DFT results

PZT 50/50 [Amm2] by PBEsol => mean electronic relative permittivity 6.511, long-wavelength refractive index (mean over directions) 2.552; vs expt.: PbZr0.5Ti0.5O3 (alloy, P4mm): refractive index 2.54 (film, ellipsometry at 633 nm); PbZr0.5Ti0.5O3 (perovskite, P4mm): electronic permittivity 5.64 (film, spectroscopic ellipsometry)
Ba1 Mo2 O6 Sr1 [P4/mmm] by PBEsol => formation energy -2.53 eV/atom
MnNiAg2 [P4/mmm], on the lattice of MnNiZn2 by r2SCAN+rVV10 => net magnetic moment 1.01 μB/atom
rock-salt TiC [Fm-3m] by CHGNet 0.3.0 (machine-learned potential) => bulk modulus 275 GPa; vs expt.: bulk modulus 240 GPa
Bi1 Sb1 Se1 Te2 [P21/m] by SevenNet-0+D3(BJ) (machine-learned potential) => shear modulus (Hill average) 11.38 GPa, Young's modulus (Hill average) 31.11 GPa
Mn1 Na1 O7 P2 [P-1] by r2SCAN => largest spin moment on one atom 3.800 μB
Cr1 N3 Ti2 [Immm], -0.8% (001) biaxial strain by PBEsol => density of states within about 0.2 eV of the Fermi level 0.360 states/eV per atom, spin polarisation near the Fermi level -20.46 %, largest spin moment on one atom 1.943 μB, energy relative to the unstrained cell 2.388 meV/atom, mean in-plane stress, positive in tension -4.844 GPa
Sr2IrVO6 [I4/m], +3% biaxial strain in the (110) plane, other dimensions held by r2SCAN => mean distance to the nearest neighbour 2.074 Å, shortest distance from Ir to its first shell of neighbours 2.035 Å, longest distance from Ir to its first shell of neighbours 2.084 Å
ZrTi3Si2Ge2 [Pm], at 12 GPa by CHGNet 0.3.0 (machine-learned potential) => volume 15.0 Å³/atom
Cd3 Mg1 Se3 Te1 [P3m1] by PBEsol => elastic constant C13 34.46 GPa, elastic constant C33 76.20 GPa, elastic constant C44 11.56 GPa, Poisson's ratio (Hill average) 0.368, longitudinal speed of sound in a polycrystal 3.580 km/s, transverse speed of sound in a polycrystal 1.635 km/s
B2 FeCo by r2SCAN => net magnetic moment 2.44 μB/atom; vs expt.: saturation moment per atom 2.35 μB (CsCl type (B2), atomically ordered)
Cr3 Mn1 Si4 [R3], +1.6% (0001) biaxial strain by LDA => density of states within about 0.2 eV of the Fermi level 1.099 states/eV per atom, spin polarisation near the Fermi level 5.23 %, largest spin moment on one atom 0.374 μB, energy relative to the unstrained cell 7.434 meV/atom, mean in-plane stress, positive in tension 6.731 GPa
Si3 Sn2 [R3m], in the unit cell of Ge2Si3 by PBEsol => density of states within about 0.2 eV of the Fermi level 0.095 states/eV per atom
sodium indium tungstate [P2] by LDA => energy relative to the P2/c order with 0% unlike pairs 0.561 meV/atom
N2 Ti1 W1 [P-6m2], -1% (0001) biaxial strain by r2SCAN (remark: doubtful: the average over energy may be far from the value at the Fermi level itself, and can even change the other way) => density of states within about 0.2 eV of the Fermi level 0.391 states/eV per atom
Mo1 O6 W1 [P4cc], -0.75% (001) biaxial strain by PBEsol => energy relative to the unstrained cell 0.972 meV/atom, mean in-plane stress, positive in tension -1.186 GPa
beta-tridymite SiO2 [P63/mmc], -1% biaxial strain in the (11-20) plane by PBE => volume 17.4 Å³/atom; vs expt.: unstrained SiO2 (P63/mmc): volume 15.23 Å³/atom (diffraction)
hexagonal boron nitride by PET-OMAD-S (machine-learned potential) (remark: doubtful: it includes the strain energy of another functional's geometry) => energy relative to the R3m structure 5.97 meV/atom
Cr1 P8 Ta1 [C2], +2% (001) biaxial strain by PBEsol => computed band gap 0.00 eV
C1 Ge1 Se4 [Cc], +1.12% [100]/[010] shear strain by PW91 => computed smallest direct gap 1.184 eV
Co1 Ge2 Pd3 Si2 [Pm] by MACE-MPA-0 (machine-learned potential) => shear modulus (Hill average) 54.89 GPa, Young's modulus (Hill average) 145.4 GPa, Poisson's ratio (Hill average) 0.324, longitudinal speed of sound in a polycrystal 5.078 km/s, transverse speed of sound in a polycrystal 2.590 km/s, elastic Debye temperature 352.6 K
Ti4V4CN7 [Amm2] by PBE (remark: doubtful: it includes the strain energy of another functional's geometry) => formation energy -1.49 eV/atom
Cu3 Pd3 Sn2 [R-3m] by r2SCAN (remark: doubtful: it includes the strain energy of another functional's geometry) => formation energy -0.20 eV/atom
Be1 Si1 Zr1 [P63/mmc], +1.5% (10-10) biaxial strain by PBEsol => energy relative to the unstrained cell 5.895 meV/atom, mean in-plane stress, positive in tension 4.462 GPa
Mo1 S4 W1 [P-6m2], +2% strain along [11-20], no Poisson relaxation by PBE0 => computed smallest direct gap 2.734 eV; vs expt.: unstrained Mo0.5W0.5S2 (alloy, P63/mmc): smallest direct gap 1.86 eV (300 K, A exciton transition energy, exciton binding not added)
Al1 C1 W1 Zr1 [P3m1], P3m1 atomic arrangement with 33% mixed pairs by PBE => density of states within about 0.4 eV of the Fermi level 0.458 states/eV per atom
Nb1 Si2 Ta1 [Pmm2], at p = 2.5 GPa by r2SCAN+SOC => density of states within about 0.4 eV of the Fermi level 0.431 states/eV per atom
Bi2 O1 Si2 [I4/mmm], at p = 3 GPa by PBE => volume 28.6 Å³/atom
h-ScN [P63/mmc] by PBEsol => volume 13.2 Å³/atom; vs expt.: ScN (Fm-3m): volume 11.39 Å³/atom (diffraction)
Ge1 Mg4 Si1 [P4/mmm], -3% [100] uniaxial strain by PET-MAD-S 1.6+D3(BJ) (machine-learned potential) => lowest optical phonon at the zone centre (negative if imaginary) 154.5 cm⁻¹
CuInO2 [P4mm], at 3 GPa by PBEsol => computed band gap 0.00 eV
Cu6 Ge1 Zn1 [P-6m2] by PET-OMAD-S (machine-learned potential) => formation energy -0.07 eV/atom